{"compound": "CaAl₂ZrO₆", "space_group": "P4/mmm", "method": "HSE06@PBE", "calculated smallest direct gap [eV]": 4.455}
{"compound": "rhombohedral GeSe", "space_group": "R3m", "system": "-1% (0001) biaxial strain", "method": "PBE", "calculated smallest direct gap [eV]": 0.475, "experimental value": "unstrained GeSe (orthorhombic layered, Pnma): smallest direct gap = 1.21 eV (300 K, photoreflectance)"}
{"compound": "cubic perovskite BaTiO₃", "system": "-0.5% uniaxial strain parallel to [110]", "method": "vdW-DF-cx", "calculated smallest direct gap [eV]": 1.880, "experimental value": "unstrained BaTiO3 (Pm-3m): band gap = 3.41 eV (thermal gap from high-temperature equilibrium conductivity (above 600 C), conductivity minimum vs PO2)"}
{"compound": "BeZnS₂", "space_group": "R3m", "system": "+3% (0001) biaxial strain", "method": "r2SCAN", "calculated smallest direct gap [eV]": 3.729}
{"compound": "ordered Sn₀.₅Ge₀.₅O₂", "space_group": "P4̄2₁m", "method": "PBE", "calculated smallest direct gap [eV]": 1.024}
{"compound": "BiSbO₄", "space_group": "I4₁/a", "method": "WC", "calculated smallest direct gap [eV]": 2.235}
{"compound": "TiPtSi", "space_group": "F4̄3m", "system": "+1% uniaxial strain parallel to [001]", "method": "RPBE", "calculated smallest direct gap [eV]": 1.699}
{"compound": "ordered Hf₀.₅Zr₀.₅O₂", "space_group": "P4̄m2", "method": "GW (G₀W₀@PBE)", "calculated smallest direct gap [eV]": 5.993}